hybrid DFT (HSE06) gives tetragonal Ni3Mg (space group #115) a compression modulus of 144 GPa.
DFT-LDA predicts that the (001) surface of TlAt (space group Fm-3m) (10.5 Å film) (remark: doubtful: it includes the strain energy of another functional's geometry) has a surface energy σ of 0.14 J m⁻².
DFT (r2SCAN) predicts that the point defect Fe_Zn in hexagonal ZnTe (space group #186) (12.5% Fe) has a M_tot per cell of 4 μB and a maximum atom-resolved spin moment of 3.452 μB.
PET-OMat-S (machine-learned potential) predicts that monoclinic Co4Mn2PdFe2 (space group #12) has a mixing enthalpy with respect to C2/m Fe2PdMn6 and C2/m Fe2PdCo6 of 16.85 meV per atom.
DFT (PBEsol) predicts that the (010) surface of Nb2CoSi2 (space group C2/m) (5.5 Å film) has a work function φ of 4.55 eV.
r2SCAN+D3(BJ)-ATM gives triclinic Zn3Mg2S2O3 (space group #1) a heat of formation of -1.74 eV/atom.
DFT-LDA predicts that an isolated sheet of hexagonal MoTe2 (space group #187) (3 layers) (remark: doubtful) has a conduction band minimum below the vacuum level of 4.18 eV. Measurements on MoTe2 (P63/mmc) find an electron affinity of 4.14 eV (film, 5.6 nm, UPS valence edge combined with the Tauc gap).
DFT (r2SCAN) predicts that the monoclinic Sn7Au2Ni4(100) surface (space group #12) (13.2 Å film) has a work function φ of 4.55 eV.
PBEsol+D3(BJ) predicts that Ba2Sr2SeTe3 (space group Cmmm) has a computed Eg of 1.38 eV.
DFT (PBEsol) gives hexagonal Ni3Mn (space group #194) a density of states N(E) averaged over approximately EF ± 0.2 eV of 1.311 states/eV per atom, a spin polarisation near the Fermi level of 9.15 % and a maximum atom-resolved spin moment of 2.918 μB. As measured, Ni3Mn (phase not stated) has an ordered moment of 3.2 μB (for Mn, ordered alloy, approximate, neutron diffraction and magnetization).
DFT (PBEsol) gives the hexagonal SnAg3(10-10) surface (space group #194) (10.3 Å film) (remark: doubtful) a work function φ of 4.39 eV.
DFT (r2SCAN) gives S substituting for O (next to 2 Ir) in Y2Ir2O7 (space group Fd-3m) (1 in 28) a substitutional energy of 3.10 eV.
DFT (PBEsol) predicts that the cubic Co8N(111) surface (space group #225) (16.4 Å film) has a surface energy σ of 2.58 J m⁻².
vdW-DF gives the trigonal Sn6MgBa2(11-20) surface (space group #164) (13.9 Å film) a computed Eg of 0.00 eV.
DFT (r2SCAN) gives a neutral Te vacancy in RuSeTe (space group P213) (24-atom cell, from the pure elements) a defect formation energy of 3.84 eV.
DFT-LDA gives monoclinic Hf2SrBaO6 (space group #6) a computed Eg of 3.35 eV.
DFT (r2SCAN) gives the point defect Ta_Hf in monoclinic HfGeO4 (space group #15) (1 in 4) a M_tot per cell of 1 μB and a maximum atom-resolved spin moment of 0.743 μB.
rVV10 predicts that the point defect P_S (site 4 of 4) in trigonal Sn3VS4Te4 (space group #156) (1 in 12) (remark: doubtful: the cells may differ in a second way, such as a distortion that only some of them made, so their differences needn't come from the stated change) has a density of states N(E) averaged over approximately EF ± 0.4 eV of 0.554 states/eV per atom, a spin polarisation near the Fermi level of 22.21 %, a M_tot per cell of 3.566 μB and a maximum atom-resolved spin moment of 1.366 μB.
HISS gives the cubic AcSCl(110) surface (space group #216) (22.1 Å film) a valence band maximum below the vacuum level of 5.95 eV.
DFT (PBEsol) gives orthorhombic PtLu2 (space group #62) a density of states N(E) averaged over approximately EF ± 0.4 eV of 0.837 states/eV per atom.
hybrid DFT (HSE06) gives Si substituting for C (site 2 of 2) in Hf5Ga2C3 (space group C2/m) (1 in 9) a substitutional energy of 3.19 eV.
r2SCAN+D3(BJ) gives orthorhombic AlZr4N2 (space group #63) a heat of formation of -1.34 eV/atom.
DFT (r2SCAN) predicts that the cubic AlW4Se8(001) surface (space group #216) (15.2 Å film) has a work function φ of 4.69 eV.
MACE-MPA-0 (machine-learned potential) gives monoclinic Ag2InYBa2S2Se4 (space group #12) a heat of formation of -1.26 eV/atom.
DFT (r2SCAN) predicts that the neutral point defect V_W in tetragonal WTa2ZrC4 (space group #119) (32-atom cell) has a density of states N(E) averaged over approximately EF ± 0.4 eV of 0.289 states/eV per atom.
hybrid DFT (HSE06) predicts that the point defect Y_Ca in tetragonal WCaO4 (space group #88) (25% Y) (remark: doubtful: the run may have ended in a false, metastable or unconverged electronic or spin state) has a computed widest band gap in the vicinity of the Fermi level of 2.972 eV, a computed gap between the highest occupied and lowest unoccupied levels of 1.781 eV and a maximum atom-resolved spin moment of 0.633 μB.
r2SCAN+D4 predicts that the neutral point defect Li_i in monoclinic BiMg2Na3O6 (space group #12) (36-atom cell) has a M_tot per cell of 1 μB and a maximum atom-resolved spin moment of 0.150 μB.
hybrid DFT (HSE06) gives a neutral K interstitial in trigonal BaSi2 (space group P-3m1) (54-atom cell, Si-rich) (remark: doubtful: it includes the strain energy of another functional's geometry) a defect formation energy of 3.63 eV.
N12 gives the point defect Al_In (site 1 of 5) in orthorhombic GaIn5As4Sb2 (space group #25) (1 in 10) (remark: doubtful: it includes the strain energy of another functional's geometry) a substitutional energy of -0.16 eV.
HSE06+D3 predicts that monoclinic NbTaI6Br2 (space group #5) has a computed Eg of 0.94 eV.
DFT (r2SCAN) predicts that the tetragonal CuPdSrAsSb(100) surface (space group #129) (9.0 Å film) (remark: doubtful) has a density of states N(E) averaged over approximately EF ± 0.2 eV of 0.355 states/eV per atom.
hybrid DFT (HSE06) predicts that the tetragonal CoNbSi(001) surface (space group #129) (18.5 Å film) has a computed Eg of 0.00 eV.